- ThSi2-type ErSi2: r2SCAN meta-GGA width of the hyperbolic frequency range 0.00 eV, average imaginary part of the interband relative permittivity (800–2500 nm) 52
- hexagonal InZn (P6_3/mmc): r2SCAN meta-GGA volume 21.1 Å3/atom
- monoclinic ZnGe2As3 (Cc): r2SCAN meta-GGA average partial charge on zinc by Bader partitioning 0.57 e, average partial charge on germanium by Bader partitioning 0.46 e, average partial charge on arsenic by Bader partitioning -0.49 e
- C8H12ClNO2 (Cc): r2SCAN+rVV10 C 2p electron count per atom (filled states) 2.8, mean energy of the filled carbon 2p states measured from the valence band edge -4.24 eV, H 1s electron count per atom (filled states) 0.6, mean energy of the filled hydrogen 1s states measured from the valence band edge -5.45 eV, O 2p electron count per atom (filled states) 4.8, mean energy of the filled oxygen 2p states measured from the valence band edge -3.33 eV
- monoclinic EuFr2P2O7 (C2/c): r2SCAN meta-GGA DOS effective mass m_d* of the conduction band 0.26 m_0, CB effective density of states at 300 K 3.3e+18 cm⁻³, separation between the lowest conduction band and the next one of the same spin 0.94 eV, absolute energy difference between the majority- and minority-spin conduction band edges 0.16 eV, density of states effective mass of holes 33 m_0, N_V (300 K) 4.7e+21 cm⁻³
- monoclinic LiGe2MoO6 (C2/c): r2SCAN+U energy separation to the next valence band of the same spin 0.01 eV
- NaMgZn2F8 (C2/m): r2SCAN meta-GGA net magnetic moment μ 0.08 μB/atom
- cubic LaB6 (Pm-3m): r2SCAN meta-GGA La 5d electron count per atom (filled states) 1.6, occupied La 5d band center relative to the Fermi level -4.79 eV, La 4f electron count per atom (filled states) 0.3, occupied La 4f band center relative to the Fermi level -2.53 eV, B 2p electron count per atom (filled states) 2.4, occupied B 2p band center relative to the Fermi level -5.76 eV
- MgTe (R-3m): r2SCAN+rVV10 volume 36.6 Å3/atom [experimental value: MgTe (P63mc): volume = 32.42 Å³/atom (diffraction)]
- rhombohedral Ga2ZnIrSc4 (R-3m): r2SCAN meta-GGA Sc 3d electron count per atom (filled states) 1.9, occupied Sc 3d band center relative to the Fermi level -2.21 eV, Ir 5d electron count per atom (filled states) 8.0, occupied Ir 5d band center relative to the Fermi level -3.10 eV, Zn 3d electron count per atom (filled states) 9.9, occupied Zn 3d band center relative to the Fermi level -7.50 eV
- C8H4Br2O2 (C2/c): r2SCAN+rVV10 elastic tensor component C46 -0.8 GPa
- orthorhombic Al2Ba (Imma): r2SCAN meta-GGA R at λ = 450 nm 61 %, R at λ = 550 nm 57 %, R at λ = 633 nm 56 %, R at λ = 650 nm 56 %